Calculated properties

Zn2CaAsN in Cmcm was studied in r²SCAN, where its net magnetic moment μ equals 0.00 μ_B/atom.
As7Cl3 in P-3 was studied in r2SCAN+rVV10, where its ΔEf equals -0.34 eV per atom.
BaSrBeO3 in P21/c was studied in r²SCAN, where its net magnetic moment μ equals 0.00 μ_B/atom.
The (10-17) surface of MgPt3Al4 in R-3m was studied in r²SCAN, where its surface energy per unit area equals 1.35 J/m².
Ti4K2O9 in C2/m was studied in r2SCAN+rVV10, where its ΔEf equals -3.16 eV per atom.
Within r²SCAN, PbBaSe2 in Fd-3m is found to have a net magnetic moment μ of 0.00 μ_B/atom.
Within r2SCAN+U+rVV10, the (01-1) surface of Mn13Ge2I24 in P-1 is found to have a surface energy per unit area of 0.19 J/m².
Y2O6S(310) surface in C2/c was studied in r2SCAN+rVV10, where its ionization potential equals 6.95 eV.
Cu5Bi5Pb4SrO10Se5 in P4/n was studied in r²SCAN, where its average volume per atom equals 18.6 Å³/atom.
FeSi2 in Cmce was studied in r²SCAN, where its crystallographic density Dx equals 5.08 g/cm^3, its decomposition energy (negative if stable) equals -100 meV atom⁻¹ and its cohesive energy equals 4.95 eV per atom. In experiments on it, the density is 4.94 g/cm³ (β, X-ray).
Sr2MgWO6 in I4/m was studied in HSE06, where its calculated electronic band gap equals 4.48 eV. Measurements on Sr2MgWO6 (I4/m) find an optical gap of 3.6 eV (at room temperature, from the onset of optical absorption).
Pt2Ru3(0001) surface in R-3m was studied in r²SCAN, where its r2SCAN molecular adsorption energy of H2O equals -0.26 eV.
Within r²SCAN, Cu3PtMg2(01-15) surface in R-3m is found to have a work function of 4.23 eV.
Na23Sb7S32 in C2 was studied in HSE06, where its calculated min. direct gap equals 2.84 eV.
Within r²SCAN, the (201) surface of Ba2HfSnO6 in P4/mmm (remark: may be polar) is found to have a surface energy per unit area of 1.39 J/m².
FeSi in P6/mmm was studied in r²SCAN, where its average volume per atom equals 12.9 Å³/atom.
Within r²SCAN, CaO(10-10) surface in P63/mmc is found to have a surface energy per unit area of 1.09 J/m². When CaO (Fm-3m) is measured, the mean surface energy is 1.31 J/m² (296 K, total surface energy, heat of solution).
Within r²SCAN, Na2MgGeO4 in Pc is found to have a crystallographic density Dx of 3.22 g/cm^3, a decomposition energy (negative if stable) of -6 meV atom⁻¹ and a cohesive energy of 4.60 eV per atom.
SnMgK2 in Cmcm was studied in r²SCAN, where its average volume per atom equals 37.4 Å³/atom.
Within HSE06 (on a learned potential's structures, which DFT didn't relax again where its forces were small, with any size correction from that potential's own relaxations, and in HSE06's lattice), ZnNa2Se2 in Ibam (ion: Zn, by: vacancy, directions: 1) is found to have an Em(V_Zn) along the lowest-barrier path (HSE06) of 0.93 eV.
W3Fe2O12(01-12) surface in R-3 (slab: large) was studied in the study of adsorption in HSE06 (starting from r2SCAN's structures), where its OH adsorption energy (HSE06) equals 2.47 eV.
Within r²SCAN, Fe2Sb in P4/nmm is found to have a maximum on-site magnetic moment of 2.87 Bohr magnetons, a μ_0M_s of 0.00 T, a modulus of the electron spin polarization P(EF) of 0.00 % and a magnetic energy difference ΔE = E_other − EFM (lowest-energy other order) of -17 meV per magnetic atom.
AlBeGdO4 in Pnma was studied in HSE06, where its calculated electronic band gap equals 6.36 eV.
Within r2SCAN+rVV10, In3Li3SiTe4Se4 in P-4 is found to have a shear modulus of 12 GPa and a Young's modulus (Y) of 32 GPa.